First-principles data

AlB2-type manganese diboride / r²SCAN+D4 / ΔH$_f$: -0.37 eV atom⁻¹; vs measured: formation enthalpy -94.1 kJ/mol (hexagonal, 298.15 K)
tetragonal yttrium phosphate / r²SCAN+rVV10 / ΔH$_f$: -3.35 eV atom⁻¹
indium(I) bromide (InBr) [Cmcm] / PET-OMATPES (a learned potential that was trained on r²SCAN), at its own relaxed structure and not DFT's / ΔH$_f$: -0.77 eV atom⁻¹; vs measured: formation enthalpy -41.9 kcal/mol (298 K)
gamma-titanium aluminide [P4/mmm] / optB86b-vdW / ΔH$_f$: -0.41 eV atom⁻¹; vs measured: formation enthalpy -0.377 eV per atom
1T-chromium ditelluride [P$\bar{3}$m1] / revPBE / ΔH$_f$: -0.23 eV atom⁻¹
β1-trinickel silicide / r²SCAN+D3 / ΔH$_f$: -0.47 eV atom⁻¹; vs measured: formation enthalpy -149 kJ/mol (298 K)
antifluorite sodium oxide / BEEF-vdW, with its ensemble's spread / ΔH$_f$: -1.27 eV atom⁻¹; vs measured: formation enthalpy -99.45 kcal/mol (291 K)
cobalt titanate (CoTiO$_3$) [R$\bar{3}$] / r²SCAN+rVV10 / ΔH$_f$: -2.52 eV atom⁻¹; vs measured: formation enthalpy -1207 kJ/mol, or -2.5027 eV/atom (298 K)
Sc$_5$Si$_3$ [P6$_3$/mcm], geometry: r2SCAN / RPA / ΔH$_f$: -0.77 eV atom⁻¹; vs measured: formation enthalpy -719.1 kJ/mol (solute-solvent drop calorimetry at 1473 K)
double perovskite NbInSr$_2$O$_6$ [P2$_1$/c] / PBE / ΔH$_f$: -2.60 eV atom⁻¹
AgGdGe [P$\bar{6}$2m] / BLYP / ΔH$_f$: -0.59 eV atom⁻¹
sodium molybdate (Na$_2$MoO$_4$) [Fd$\bar{3}$m] / HSE06 / ΔH$_f$: -2.07 eV atom⁻¹; vs measured: formation enthalpy -364 kcal/mol (298 K)
diaspore (aluminum oxyhydroxide) [Pnma] / revTPSS / ΔH$_f$: -2.28 eV atom⁻¹; vs measured: formation enthalpy -2004.1 kJ/mol for Al2O2(OH)2 (diaspore, 298 K)
Pb3O4 [P42/mbc] / vdW-DF-cx / ΔH$_f$: -1.07 eV atom⁻¹; vs measured: formation enthalpy -734.7 kJ/mol, or -1.088 eV/atom (tetragonal, 298 K)
AlB2-type terbium diboride / PET-OMat (a learned potential that was trained on PBE), at its own relaxed structure and not DFT's / ΔH$_f$: -0.53 eV atom⁻¹
ZnGdCsTe$_3$ [Cmcm] / r²SCAN+D3 / ΔH$_f$: -1.29 eV atom⁻¹